Benchmark for KMn6(P3O10)(P2O7)2 (P21/m)

Volume. Calculations give 11.91 Å³/atom with r2SCAN+U. In the lab it is 11.82 Å³/atom (diffraction).